DFT results

r2SCAN meta-GGA run on Ge5Si (Imm2) finished: mean atomic volume = 22.3 Å3/atom
GFN1-xTB (tight binding) run on Co6PdPtSi8 (R3) finished: mean atomic volume = 12.4 Å3/atom
MEAM (force field) run on Pd2Ni5 (C2/m) finished: mean atomic volume = 12.2 Å3/atom
DFT (PBEsol) run on ZrTiPt2Si2 (Pmn21) finished: mean atomic volume = 15.3 Å3/atom
PET-OMat-S (machine-learned potential) run on Ge2N2O (Cmc21) finished: mean atomic volume = 14.3 Å3/atom; vs experimental value: volume 13.68 Å³/atom (diffraction)
DFT (PBE) run on InGaAl2As2Sb2 (Fmm2) finished: mean atomic volume = 28.1 Å3/atom
PBE+D3(BJ) run on Bi2Sb2Se3Te3 (C2/m) finished: mean atomic volume = 29.7 Å3/atom
PET-OMAD-S (machine-learned potential) run on Bi3GaBr3 (Pm-3m) finished: mean atomic volume = 31.2 Å3/atom
DFT (PBE) run on La2BiAlO6 (R-3) finished: mean atomic volume = 14.1 Å3/atom
DFT (PBE) run on SrCaHgSn (I-4m2) finished: mean atomic volume = 30.9 Å3/atom
DFT (PBEsol) run on In2Ga3PAs4 (R3m) finished: mean atomic volume = 24.3 Å3/atom
DFT (PBEsol) run on LiAlO2 (P41212) finished: mean atomic volume = 10.5 Å3/atom; vs experimental value: volume 10.43 Å³/atom (345 K, diffraction)
r2SCAN meta-GGA run on MgZnSe2 (P4/mmm) finished: mean atomic volume = 19.7 Å3/atom
DFT (PBE) run on Sr2TeSe (P4/mmm) finished: mean atomic volume = 34.9 Å3/atom
MACE-MPA-0 (machine-learned potential) run on Sc2InAlN4 (Pmmm) finished: mean atomic volume = 11.2 Å3/atom
r2SCAN meta-GGA run on AgCuAl3 (P3m1) finished: mean atomic volume = 16.1 Å3/atom
PET-OMat-S (machine-learned potential) run on rocksalt ScBi finished: mean atomic volume = 27.5 Å3/atom
DFT (PBEsol) run on BaSrSi4 (I-4m2) finished: mean atomic volume = 23.5 Å3/atom
DFT (PBEsol) run on HfWO4 (Cmmm) finished: mean atomic volume = 11.8 Å3/atom
r2SCAN meta-GGA run on TaWN2 (P-6m2) finished: mean atomic volume = 10.5 Å3/atom
DFT (PBEsol) run on gamma-Si3N4 (Fd-3m) finished: mean atomic volume = 8.4 Å3/atom; vs experimental value: Si3N4 (P63/m): volume 10.40 Å³/atom (295 K, diffraction)
DFT (PBE) run on GeCSi10 (Cm) finished: mean atomic volume = 18.9 Å3/atom
PET-OMAD-S (machine-learned potential) run on MoW2O9 (P-3m1) finished: mean atomic volume = 13.7 Å3/atom
MACE-MPA-0 (machine-learned potential) run on Ga2AlP3 (I-4m2) finished: mean atomic volume = 20.8 Å3/atom